Calculated properties

* AuSi (gold silicide) [Immm]: MS-PBEl D(E) averaged from about 0.2 eV below to about 0.2 eV above EF 0.228 states/eV per atom, average band velocity magnitude at EF 7.712 10⁵ m/s
* cubic perovskite BaZrO₃: rigid-ion Morse (force field) volume per atom 14.8 A^3/atom; vs experiment: volume 14.73 Å³/atom (diffraction)